Calculated properties

DFT (LDA) gives a neutral missing Sn atom in zirconium tin telluride ZrSnTe in P4/nmm, no. 129 (supercell size: 24 atoms, reference: pure elements) a defect formation energy of 1.20 eV.

DFT-PBE predicts that a (10-10)-oriented surface of Bi-Pd compound BiPd in P6<sub>3</sub>/mmc, no. 194 (14.7 Å thick film) has a work function φ of 4.17 eV.

DFT (LDA) predicts that a 2D sheet of WSeS in C2/m, no. 12 (3L) has an E<sub>vac</sub> − E<sub>VBM</sub> of 5.19 eV.

PBE+D3(BJ) predicts that a sheet of gamma-GaSe in R3m (4 layers) (remark: doubtful) has an E<sub>vac</sub> − E<sub>VBM</sub> of 5.24 eV. In experiments on GaSe (P-6m2), the ionisation energy is 5.4 eV (ultraviolet photoemission in ultrahigh vacuum).

HSE03 gives 3C-SiC in F-43m a calculated bandgap energy of 2.05 eV. Experimentally, it has a band gap of 2.36 eV (3C, 298 K).

PBE+D3(BJ) gives a sheet of Ta2SnSe6 in C2/m (1 layer) a work function φ of 5.13 eV.

DFT-PBE predicts that a neutral C-on-Ge antisite (site 1 of 2) in Si2CGe in R3m (32-atom cell, from the pure elements) has a defect formation energy of -1.38 eV.

DFT-PBE predicts that a neutral missing Al atom (5-fold site) in GaAlGeO<sub>5</sub> in Pc, no. 7 (32-atom simulation cell) has a net spin magnetisation per cell of 3 Bohr magnetons and a largest atomic spin magnetic moment of 0.469 Bohr magnetons.

PBE+D3(BJ) predicts that P substituting for Se in beta-InSe in P63/mmc (1 in 16) (remark: doubtful) has a substitution energy E<sub>sub</sub> of 1.63 eV.

PET-OMat-S (machine-learned potential) gives Mn substituting for Fe in BaFe2Al9 in P6/mmm (1 in 4) a substitution energy E<sub>sub</sub> of 0.65 eV.

HSE06@PBE predicts that a (11-20)-oriented surface of potassium sodium fluoride KNaF<sub>2</sub> in R-3m, no. 166 (5.2 Å thick film) has an EA of 0.98 eV.

PBE+D3(BJ) predicts that BiSbSe<sub>2</sub>Te in R3m, no. 160 has a harmonic mean of the directional hole effective masses of 0.127 m_0, a shear modulus (VRH average) of 24.61 GPa, a VRH-averaged elastic modulus E of 61.18 GPa, an elastic stiffness coefficient c<sub>11</sub> of 83.57 GPa and an elastic stiffness coefficient c<sub>12</sub> of 24.09 GPa.

rVV10 gives GeSb<sub>2</sub>S<sub>2</sub>Te<sub>2</sub> in R3m, no. 160 a lattice parameter along the a axis of 4.146 angstrom, a lattice constant c of 39.40 angstrom, a ρ<sub>calc</sub> of 5.397 g/cm³, a mean distance to the closest neighbouring atom of 2.853 angstrom and an average spacing between adjacent layers of 13.13 angstrom.

DFT-PBE gives a (11-20)-oriented surface of CdMgSSe in R3m, no. 160 (4.2 Å thick film) an E<sub>vac</sub> − E<sub>VBM</sub> of 6.24 eV.

PET-OMat-S (machine-learned potential) gives rhombohedral CsGeBr<sub>3</sub> a volume of 38.6 Å^3/atom.

DFT-HSE06 predicts that the (111) surface of CaF2 in Fm-3m (12.5 Å film) has an E<sub>vac</sub> − E<sub>VBM</sub> of 9.66 eV. As measured, CaF2 (Fm-3m) has an ionisation energy of 11.96 eV (printed as work function, Fermi energy plus half the gap).